First-principles data

* SbTe [P-3m1], Li substituting for Sb (site 2 of 3), 1 in 24: BEEF-vdW theoretical gap between the highest occupied and lowest unoccupied levels 0.000 eV
* GeNiO3 [#148]: DFT-r2SCAN magnetic moment 0.4 μB per atom
* CoNbSi [#189]: DFT-r2SCAN heat of formation -0.6 eV/atom
* C3Ca3Se(11-20) slab [#187], 8.1 Å thick layer: r2SCAN+D3(BJ)-ATM VBM depth below vacuum 3.2 eV
* BrCsHgI2(010) slab [#11], 16.8 Å thick layer: SCAN VBM depth below vacuum 6.3 eV
* GeSe3Sn [#14], two-dimensional crystal, thickness of 2 layers: rVV10 me* 1.18 m0
* PdTa [#129], point defect Ti_Pd, 1 in every 16 substituted: DFT-PBEsol density of states within about 0.4 eV of the Fermi energy 0.698 states/eV per atom
* Nb2BAs [P63/mmc], P substituting for As, 1 in 8: DFT-PBEsol density of states within about 0.4 eV of the Fermi energy 0.297 states/eV per atom
* AlCa2Zn3 [#194], point defect Mg_Zn, 1 in every 18 substituted: rev-vdW-DF2 (remark: doubtful: it includes the strain energy of another functional's geometry) energy of substitution 0.4 eV
* cubic pyrochlore Ca2O7Ta2: DFT (LDA) theoretical largest gap near EF 2.356 eV, theoretical gap between the highest occupied and lowest unoccupied levels 2.356 eV
* AgIrMoW [#25]: DFT-PBEsol minimum optical phonon frequency ω_min at the Γ point (imaginary modes negative) 48.54 cm⁻¹
* CoInNiSb [#51], point defect Co_In^{×}, 32-site supercell: DFT-r2SCAN density of states within about 0.4 eV of the Fermi energy 0.590 states/eV per atom, DOS spin polarization near EF -26.20 %, total magnetization of the cell 10.83 μ_B, maximum spin magnetic moment on a single atom 2.094 μ_B
* OSr2Te(100) slab [#63], 10.6 Å thick layer: DFT-HSE06 VBM depth below vacuum 3.9 eV
* Li2In2STe3 [C2], neutral S-on-Te antisite (site 1 of 2), 32-atom cell: AK13 theoretical largest gap near EF 2.463 eV, theoretical gap between the highest occupied and lowest unoccupied levels 2.463 eV
* ilmenite O3SnZn, point defect Rh_Zn, 1 in every 8 substituted: DFT-HSE06 (remark: doubtful: a missing or small moment may come from starting with too little spin, or none) theoretical largest gap near EF 2.144 eV, theoretical gap between the highest occupied and lowest unoccupied levels 0.000 eV; vs observed: undoped O3SnZn (R-3): optical gap = 3.7 eV (at an unstated temperature, by optical absorption)
* As2Ga5N2P [#8], point defect V_As^{×} (site 2 of 2), 30-atom supercell, elemental reference states: r2SCAN+D3(BJ) formation enthalpy 1.7 eV
* Hf2Ni2Ti(001) slab [#71], 12.6 Å thick layer: DFT-r2SCAN work function Φ 3.2 eV
* IrNiGe2 [Pmc21], neutral Ge vacancy (next to 2 Ge, 2 Ir and 4 Ni), 32-atom cell: DFT-r2SCAN average outward displacement of the defect's nearest neighbors 0.018 angstrom, max. displacement of host atoms 0.127 angstrom
* FeO4Sb [#65]: PET-OMat-S (machine-learned potential) polycrystalline shear modulus in the Voigt-Reuss-Hill approximation 83.63 GPa, isotropic Young's modulus in the Voigt–Reuss–Hill (VRH) scheme 216.6 GPa, Poisson's ratio (Voigt–Reuss–Hill average) 0.295, speed of sound (longitudinal, polycrystalline) 7.041 km s⁻¹, transverse wave speed cT in a polycrystalline solid 3.796 km s⁻¹, ΘD (elastic) 558.6 K
* Na5H4F [C2/m]: HISS theoretical direct band gap 6.183 eV, directionally averaged hole effective mass (harmonic mean) 1.604 m0
* FLaS(11-20) slab [#187], 12.3 Å thick layer: DFT-HSE06 electron affinity χ 2.9 eV
* P2Sc3(010) slab [#62], 5.6 Å thick layer: r2SCAN+D3(BJ)-ATM density of states within about 0.2 eV of the Fermi energy 1.043 states/eV per atom
* CdMgS2 [#156], point defect V_Mg^{×} (site 1 of 3), 48-atom supercell, elemental reference states: PET-OMat-S (machine-learned potential) formation enthalpy 5.2 eV
* Ag2BrCl [#122], point defect I_Cl, 1 in every 8 substituted: DFT-HSE06 theoretical largest gap near EF 2.525 eV, theoretical gap between the highest occupied and lowest unoccupied levels 2.525 eV